DFT results

Experimentally, C12H14Cl4N2Pt (P-1) has a volume of 11.15 Å³/atom (173 K, diffraction). At the r2SCAN+rVV10 level, C$_{12}$H$_{14}$Cl$_{4}$N$_{2}$Pt (P$\bar{1}$) shows a volume per atom of 10.8 Å³ per atom.

At the r2SCAN level, Sc6CuIn5 (Cmmm) shows a volume per atom of 21.4 Å³ per atom.

At the r2SCAN level, FeIrZr$_{2}$ (Fm$\bar{3}$m) (remark: metallic, and in good metals electrons carry most of the heat) shows a Pugh's ratio B/G of 2.74, a longitudinal elastic wave velocity (v$_{l}$) of 4.91 km s⁻¹, a shear sound velocity of 2.43 km s⁻¹, an average acoustic velocity of 2.73 km s⁻¹, a Debye temperature of 315 K and a κ$_{L}$,min of 0.81 W m-1 K-1.

According to r2SCAN+U shifted to the HSE06 gap, K3Co(NO2)6 (Fm-3) has a lowest photon energy with direct absorption coefficient α$_{dir}$ ≥ 10 μm⁻¹ of 4.66 eV, a direct absorption coefficient at 589 nm of 0.00 per μm and an ideal solar cell efficiency η (thickness L = 0.5 μm, direct absorption) of 0.0 %.

At the r2SCAN level, CaPd$_{2}$Si$_{3}$ (C2/m) shows a 400–700 nm absorption cross section per volume of a sphere in water in the small-particle limit of 20 μm²/μm³ and a 700–1350 nm absorption cross section per volume of a sphere in water in the small-particle limit of 5.6 μm²/μm³.

At the r2SCAN level, Pt2ZnGa4 (R-3m) shows a reflectance (λ = 450 nm) of 49 %, a reflectance (λ = 550 nm) of 57 %, a reflectance (λ = 633 nm) of 69 % and a reflectance (λ = 650 nm) of 70 %.

At the r2SCAN level, Mg2Sc3CrS8 (R-3m) shows a maximum sphere-projected spin moment of 2.80 Bohr magnetons.

At the r2SCAN level, Hf$_{2}$O$_{5}$Pr$_{2}$S$_{2}$ (I4/mmm) shows a Hf–O nearest-neighbor distance of 1.94 Å, a Pr–O nearest-neighbor distance of 2.58 Å and a Pr–S nearest-neighbor distance of 2.95 Å.

At the r2SCAN level, Ir$_{2}$Pt$_{2}$Rh (C2/m) shows a 400–700 nm absorption cross section per volume of a sphere in water in the small-particle limit of 7.4 μm²/μm³ and a 700–1350 nm absorption cross section per volume of a sphere in water in the small-particle limit of 1.6 μm²/μm³.

At the r2SCAN+rVV10 level, CsIn2Br3 (Pmc21) shows an energy offset between the first and second valence bands of 0.13 eV.

At the r2SCAN level, Au$_{3}$LaPt$_{2}$ (Imm2) shows a CIE L* of 78, a colour parameter a* of 2, a b* coordinate in CIELAB colour space of -1 and a metric chroma C*$_{ab}$ of 2.

At the r2SCAN+U+rVV10 level, Cl$_{8}$Cu$_{2}$NiRb (P$\bar{3}$) shows a total magnetic moment per atom of 0.08 μB per atom.

According to r2SCAN, FeGaV$_{6}$ (Pm$\bar{3}$) has a mean V Bader volume of 11.8 Å3, a mean Fe Bader volume of 16.2 Å3 and a mean Ga Bader volume of 16.9 Å3.

According to r2SCAN, Pd5CuZn6 (Cmmm) has a Fermi-level density of states of 0.23 per eV per atom.

According to r2SCAN+rVV10, NaRb$_{3}$S$_{8}$U$_{3}$ (R$\bar{3}$m) has an occupied S 3p band center relative to the valence band maximum of -2.82 eV.

At the r2SCAN level, Sr2AuUS5 (Cmc21) shows a volume per atom of 24.2 Å³ per atom.

At the r2SCAN level, Cs3(B12H12)Br (R-3m) shows a hole eff. mass (ab plane) of 2.5 m₀ and a m*$_{h}$,∥c of 3.0 m₀.

At the r2SCAN level, Al$_{7}$Cu$_{2}$Hf$_{3}$ (R$\bar{3}$m) shows a Cu–Al nearest-neighbor distance of 2.47 Å, a minimum Al–Al interatomic distance of 2.57 Å, a Hf–Al nearest-neighbor distance of 3.03 Å and a Hf–Cu nearest-neighbor distance of 3.03 Å.

According to r2SCAN+U, Mn2Fe3Cr(PO4)6 (P1) has a calculated energy gap of 0.17 eV.

According to r2SCAN, In$_{3}$Pt$_{4}$Sr$_{2}$Zn (P$\bar{4}$m2) has a density ρ of 10 g/cc.

According to r2SCAN, Y2Pt8P (Amm2) has an optical dielectric constant (real part, 633 nm) of -6.3 and an Im(ε) at 633 nm of 24.

At the r2SCAN level, the 119Sn Mössbauer spectrum of Ag$_{2}$Au$_{8}$Sn (C2/m) shows a Sn isomer shift relative to CaSnO$_{3}$ or SnO$_{2}$ of 2.23 mm/s, a quadrupolar splitting for Sn of 0.19 mm/s, a tin electric field gradient (V$_{zz}$) of -2.17 ×10²¹ V/m² and an asymmetry parameter η of the Sn EFG tensor of 0.45.

According to r2SCAN+U, FeO$_{7}$RuY$_{2}$ (Imma) has an iron electric field gradient (V$_{zz}$) of 5.22 ×10²¹ V/m², an asymmetry parameter η of the Fe EFG tensor of 0.86, a ruthenium electric field gradient (V$_{zz}$) of 9.36 ×10²¹ V/m², an asymmetry parameter η of the Ru EFG tensor of 0.54, a magnitude of the Ru quadrupole coupling constant of 104 MHz and a highest Ru NQR frequency of 29.7 MHz.

According to r2SCAN+U shifted to the HSE06 gap, RbMnHP3O10 (C2/c) has a static index of refraction (electronic only) of 1.61, an optical permittivity ε$_{opt}$ of 2.59, an index of refraction at 589 nm of 1.64, a long-wavelength birefringence of 0.100, an optical birefringence at 589 nm of 0.132 and a lowest photon energy with direct absorption coefficient α$_{dir}$ ≥ 1 μm⁻¹ of 3.03 eV.

At the r2SCAN level, NdO$_{4}$Sb (P2$_{1}$/c) shows an electron occupation of the 2p subshell per oxygen atom of 5.0 and an occupied O 2p band center relative to the valence band maximum of -1.84 eV.

According to r2SCAN+rVV10, MnRbTe$_{2}$ (I$\bar{4}$m2) has a CIE L* of 43, a colour parameter a* of -7, a b* coordinate in CIELAB colour space of -16 and a metric chroma C*$_{ab}$ of 17.

According to r2SCAN, Hf4Ni3Ir (Pmm2) has a CIE L* of 78, a colour parameter a* of 1, a b* coordinate in CIELAB colour space of 5 and a metric chroma C*$_{ab}$ of 5.

At the r2SCAN level, BiIn$_{7}$Sn$_{4}$ (C2/m) shows a volume per atom of 27.5 Å³ per atom.

According to r2SCAN, Ra3Cu2H8 (R-3m) has a mean Ra Bader volume of 30.2 Å3, a mean Cu Bader volume of 16.9 Å3 and a mean H Bader volume of 10.1 Å3.

According to r2SCAN+rVV10 shifted to the HSE06 gap, C$_{7}$H$_{5}$BF$_{2}$O$_{3}$ (P2$_{1}$/c) has a static index of refraction (electronic only) of 1.76, an optical permittivity ε$_{opt}$ of 3.10, an index of refraction at 589 nm of 1.83, a long-wavelength birefringence of 0.480, an optical birefringence at 589 nm of 0.566 and an Abbe value of 14.

At the r2SCAN level, Ac$_{3}$Ga$_{2}$O$_{9}$Rh (P$\bar{3}$m1) shows a volume per atom of 12.4 Å³ per atom.

According to r2SCAN, Mg6Au5Sn (Immm) has an elastic stiffness constant C$_{44}$ of 49.5 GPa, an elastic stiffness constant C$_{55}$ of 12.7 GPa and an elastic stiffness constant C$_{66}$ of 50.2 GPa.